Computed values

compound	symmetry	system	theory	result	experiment
Y₄Co₃Pt	P4/mmm	-	MACE-MPA-0 (machine-learned potential)	lowest optical phonon at the zone centre (negative if imaginary) 79.76 cm⁻¹	-
C₆H₁₆ClIN₂Zn	C2/c	at 3 GPa	rVV10	lowest optical phonon at the zone centre (negative if imaginary) 29.99 cm⁻¹	-
Mg₂Ta₂O₇	C2/m	-	PBEsol	volume 13.5 Å³ per atom	-
Ir₄Mn	C2/m	at 8 GPa	r2SCAN	density of states within about 0.4 eV of the Fermi level 0.775 states/eV per atom; largest spin moment on one atom 3.459 μB	-
Pb₂MoO₅	I4mm	-	AM05	volume 18.7 Å³ per atom	Pb2MoO5 (C2/m): volume = 16.98 Å³/atom (diffraction)
Mo₅W₄Al	P4/mmm	-	LDA	volume 15.2 Å³ per atom	-
MgZn₂O₃	P3m1	+1.2% uniaxial strain along [11-20]	evGW0@r2SCAN	computed band gap 3.43 eV	MgZn2O3 (alloy, P63mc): band gap = 3.99 eV (film, optical transmission)
CaV₄O₁₀	Pmm2	spins alternating (100) planes	HSE06	magnetic moment 0.13 μB per atom	-
NiGa₂S₄	C2/m	-3% biaxial strain in the (001) plane	rev-vdW-DF2	density of states within about 0.4 eV of the Fermi level 0.291 states/eV per atom; largest spin moment on one atom 0.904 μB; energy relative to the unstrained cell 16.55 meV/atom; mean in-plane stress, positive in tension -4.617 GPa	-
wolframite-type InNbO₄	-	-	HSE06	computed band gap 4.87 eV	-
Al₈As₇Sb	R3	-	MACE-MPA-0+D3(BJ) (machine-learned potential)	formation energy -0.26 eV per atom	-
Ti₃CoPd₂Ge₃	Amm2	+1% biaxial strain in the (001) plane	PBEsol	computed band gap 0.00 eV	-